Calculations on the (001) face of CuNi$_3$Pt$_2$ (P2/m, no. 10) (18.7 Å slab) with GGA-PBEsol yield a calculated bandgap energy of 0.00 eV.

With HSE06@PBE, we obtain for the (010) face of Ge$_2$STe (Cm, no. 8) (9.9 Å slab) a calculated bandgap energy of 0.96 eV.

With HSE06@PBE, we obtain for Cd$_3$Pb$_9$Se$_4$S$_2$Te$_6$ (C2/m, no. 12) a calculated bandgap energy of 0.88 eV.

With GGA-PBEsol, we obtain for the (010) face of Pt$_3$S$_2$Se$_4$ (C2/m, no. 12) (5.6 Å slab) a calculated bandgap energy of 0.00 eV.

With HSE06@PBE, we obtain for wurtzite GaP (P63mc) a calculated bandgap energy of 2.02 eV. When GaP (P63mc) is measured, the band gap is 2.19 eV (nanostructure, film, 10 K, photoluminescence excitation).

Calculations on BN (F-43m) with GGA-PBE yield a calculated bandgap energy of 4.46 eV. In experiments on BN (F-43m), the band gap is 6.4 eV (zincblende, 300 K, indirect).

With HSE06@PBE, we obtain for the (11-20) surface of Li2TaSbO6 (R-3) (7.8 Å film) a calculated bandgap energy of 3.82 eV.

With GGA-PBE, we obtain for the (001) face of AgSr$_2$O$_4$ (I4/mmm, no. 139) (6.2 Å slab) a calculated bandgap energy of 0.00 eV.

Calculations on a freestanding sheet of BiSbTe$_3$ (C2/m, no. 12) (1 ML) with PBE+D3(BJ) yield a calculated bandgap energy of 0.87 eV.

Calculations on A-type La$_2$O$_3$ with PBE+D3 yield a calculated bandgap energy of 3.84 eV. Experimentally, it has a band gap of 5.4 eV.

With PW91, we obtain for Pb3SSeTe (P3m1) a calculated bandgap energy of 0.39 eV.

With GGA-PBE, we obtain for AlIn$_2$As$_3$ (I-4m2, no. 119) a calculated bandgap energy of 0.35 eV.

Calculations on ZrSrO$_3$ (Imma, no. 74) with PBE0@PBE yield a calculated bandgap energy of 6.24 eV.

With r²SCAN, we obtain for In3GaSe3S (Pm) a calculated bandgap energy of 0.89 eV.

Calculations on the (100) face of ZrO$_2$ (Pca2$_1$, no. 29) (5.3 Å slab) with GGA-PBE yield a calculated bandgap energy of 3.86 eV. Measurements on bulk ZrO2 (monoclinic, P21/c) find a band gap of 5.83 eV (direct).

With DFT-LDA, we obtain for the (001) surface of MnP-type NiSi (Pnma) (8.2 Å film) a calculated bandgap energy of 0.00 eV. Experiment gives bulk NiSi (Pnma) a band gap of 0 eV (a metal, no gap).

Calculations on rock-salt CsH (Fm-3m) with PBE0 yield a calculated bandgap energy of 3.30 eV. In the lab, it shows a band gap of 4.4 eV (at zero pressure).

Calculations on SnPbCs$_2$Br$_6$ (P4/mmm, no. 123) with HSE03 yield a calculated bandgap energy of 1.07 eV.

With revPBE, we obtain for the (001) face of NbTaSc$_2$O$_8$ (Immm, no. 71) (6.8 Å slab) a calculated bandgap energy of 2.98 eV.

Calculations on Ga$_2$In$_2$P$_3$As (Cmm2, no. 35) with GW (G0W0 from PBE) yield a calculated bandgap energy of 0.96 eV.

With DFT-LDA, we obtain for Co$_2$VTiSi$_2$ (Pmn2$_1$, no. 31) a calculated bandgap energy of 0.00 eV.

Calculations on the (10-10) surface of 4H-SiC (P63mc) (5.3 Å film, hydrogen-capped) with HSE yield a calculated bandgap energy of 4.22 eV. Experiment gives bulk SiC (4H, P63mc) a band gap of 3.3 eV (indirect).

Calculations on the (100) face of ZrBa$_2$S$_4$ (I4/mmm, no. 139) (7.4 Å slab) with HSE06@PBE yield a calculated bandgap energy of 2.02 eV.

With GGA-PBE, we obtain for the (11-20) face of LuRbSe$_2$ (R-3m, no. 166) (6.2 Å slab) a calculated bandgap energy of 1.50 eV.